First-principles data

rev-vdW-DF2 gives WTaSe3Te (P3m1) a computed band gap of 0.00 eV.
SevenNet-0 (machine-learned potential) gives Ca₂MnFeSi₂ (P4̄m2, tetragonal) a volume of 19.5 Å³ per atom.
Stillinger-Weber (force field) predicts that GaN ((0001) biaxial strain, ε = -2%) has a volume of 11.2 Å³ per atom. In experiments on unstrained GaN (P63mc), the volume is 11.52 Å³/atom (diffraction).
AM05 gives moissanite-6H (SiC) (initial structure: P63mc) an energy of formation of -0.26 eV per atom. Experiment gives it a formation enthalpy of -65.2 kJ/mol (6H, 298 K).
PET-OMat-S (machine-learned potential) gives Bi₃P (Cm, monoclinic) a volume of 32.1 Å³ per atom.
PET-OMat-S (machine-learned potential) predicts that CdTe (remark: without LO-TO splitting) has a top optical phonon of 129 cm⁻¹. When it is measured, the highest zone-centre phonon is 141 cm⁻¹ (Raman scattering).
PBEsol predicts that GeSe₂ (I4̄2d, tetragonal) (+4.5% [001] uniaxial strain, lateral dimensions fixed) (remark: without LO-TO splitting) has a top optical phonon of 275 cm⁻¹.
GW (G0W0 from PBEsol) gives Rb₂AgInF₆ (Fm3̄m, cubic) a computed smallest direct gap of 4.375 eV.
PET-OMAD-S (machine-learned potential) predicts that Ge₃Sb₄ (Fd3̄m, cubic) has a volume of 28.1 Å³ per atom.
PBEsol predicts that Cd₂SeTe (P3m1, trigonal) (uniaxially strained by -1% along [11̄00]) has a volume of 30.8 Å³ per atom.
r2SCAN gives chalcopyrite ZnGeAs₂ ((001) biaxial strain, ε = +1.5%) a lattice constant a of 5.759 Å, a lattice constant c of 11.05 Å, a density of 5.217 g/cm³, a mean distance to the nearest neighbour of 2.457 Å, a shortest distance from Ge to its first shell of neighbours of 2.453 Å and a longest distance from Ge to its first shell of neighbours of 2.453 Å. Experiment gives unstrained ZnGeAs2 (chalcopyrite, I-42d) a = 5.672, c = 11.153 Å (298 K) and a density of 5.32 g/cm³.
CHGNet 0.3.0 (machine-learned potential) predicts that dhcp Al (P63/mmc) (+2% biaxial strain in the (0001) plane) has an energy relative to the unstrained cell of 1.349 meV/atom and a mean in-plane stress, positive in tension of 0.686 GPa.
PBEsol gives PbSrRu2O6 (Imm2) a volume of 12.0 Å³ per atom.
PBE predicts that Nb₅C₂N₃ (R3̄m, rhombohedral) has an energy of formation of -0.85 eV per atom.
PBE predicts that NaNbSe2 (P63/mmc) has a lattice constant a of 3.573 Å, a lattice constant c of 15.02 Å, a density of 5.476 g/cm³ and a mean distance to the nearest neighbour of 2.716 Å. In the lab, it shows a = 3.476, c = 15.366 Å (diffraction).
PBEsol predicts that Ta5TiC6 (C2/m) (+1.5% biaxial strain in the (001) plane) has a computed band gap of 0.00 eV.
PBE+U predicts that GdRh₄C (P6/mmm, hexagonal) has a net moment of 1.18 μB per atom.
LAK predicts that NbZr₂O₆ (I4/mmm, tetragonal) ((110) biaxial strain, ε∥ = +3.6%, ε⊥ = 0) has a density of states within about 0.2 eV of the Fermi level of 0.582 states/eV per atom.
r2SCAN+D3(BJ) gives In₂Ga₂Se₃Te (P3m1, trigonal) ((0001) biaxial strain, ε = -0.8%) a volume of 28.2 Å³ per atom.
PBE+U predicts that NiZnSn₂O₆ (R3, rhombohedral) has a lattice constant a of 5.347 Å and a lattice constant c of 14.21 Å.
WC predicts that RuCoPtNi (Pmmm, orthorhombic) has a volume of 12.5 Å³ per atom.
r2SCAN gives RuCuAl₂ (P4/mmm, tetragonal) a volume of 13.1 Å³ per atom.
rev-vdW-DF2 gives alpha-GeSe (Pnma, orthorhombic) ((100) biaxial strain, ε = -2%) an energy relative to the unstrained cell of 6.452 meV/atom and a mean in-plane stress, positive in tension of -2.214 GPa.
PBEsol0 gives In2Ga3P5 (R3m) (at 4 GPa) a computed smallest direct gap of 2.416 eV. Experimentally, Ga0.6In0.4P (alloy, F-43m) has an optical gap of 1.85 eV (continuous film 3-3.5 nm thick on GaP(111), made by In ion implantation and annealing, optical absorption edge extrapolation).